First-principles data

Nb2IrPt5 [I4/mmm], -1% [100] uniaxial strain by PET-OMat-S (machine-learned potential) => atomic volume 15.8 Å^3/atom
rock-salt TiN [Fm-3m], +1.5% biaxial strain in the (001) plane by MEAM (force field) => atomic volume 9.8 Å^3/atom [experiment: unstrained TiN (Fm-3m): volume 9.49 Å³/atom (diffraction)]
Zn3InSnSe2 [R-3m] by PET-OMat-S (machine-learned potential) => lowest Γ-point phonon frequency excluding acoustic modes (imaginary reported as negative) -43.00 cm⁻¹
SrBiBS4 [C2/m], ε_biax = +2.4% in the (100) plane, all other strains zero by optB86b-vdW => calculated E_g (direct) 1.965 eV
MnZnO2 [P-4m2] by MS1 => density of electronic states g(E) within roughly 0.4 eV on either side of the Fermi level 0.138 states/eV per atom, spin polarization ratio near the Fermi energy 95.66 %, maximum spin magnetic moment on a single atom 4.461 μB, E_mix (ref. ZnO and MnO, both F-43m) -18.12 meV per atom
MgScTi [P3m1] by PET-MAD-S 1.6 (machine-learned potential) => atomic volume 21.5 Å^3/atom
SrZnCdF6 [P312], +1% isotropic strain within the (0001) plane by MN15 => atomic volume 15.3 Å^3/atom
BiSbSeTe2 [P2/m], -0.75% uniaxial strain along [010] by LDA => atomic volume 30.0 Å^3/atom
La2AsSe [Pmmn] by r2SCAN (remark: without LO-TO splitting) => highest Γ-point phonon frequency 176 cm⁻¹
MoCoAl2 [P4/mmm] by PBEsol (remark: not the ground state; doubtful) => elastic tensor component C13 150.2 GPa, elastic tensor component C33 243.3 GPa, elastic tensor component C44 126.9 GPa, ν_VRH 0.314, isotropic aggregate V_P 6.661 km/s, S-wave velocity of the polycrystalline material 3.469 km/s
Ga3AlP2Sb2 [Pmm2] by PBEsol => isotropic shear modulus μ (Hill approximation) 38.15 GPa, VRH Young's modulus 95.83 GPa, ν_VRH 0.256, Vickers hardness H_V from an empirical formula 5.761 GPa, isotropic aggregate V_P 5.000 km/s
Cs2AuH [R-3m] by HSE06 => length of lattice vector a 4.854 Å, c 24.54 Å, theoretical density 4.615 g/cm³, average distance from each atom to its closest neighbor 3.393 Å
VIr2Ga [Fm-3m] by PBEsol => net magnetization 0.48 μ_B/atom
NiW3B4 [Cm] by r2SCAN => E_form -0.27 eV per atom
CaZnGeS4 [I-4] by PET-OMat-S+D3(BJ) (machine-learned potential) => elastic tensor component C44 23.92 GPa, ν_VRH 0.284, isotropic aggregate V_P 4.473 km/s, S-wave velocity of the polycrystalline material 2.457 km/s, θ_D from elastic constants 293.0 K
Au2CuAg2Sn [R3m] by PET-MAD-S 1.6 (machine-learned potential) (remark: without LO-TO splitting) => highest Γ-point phonon frequency 172 cm⁻¹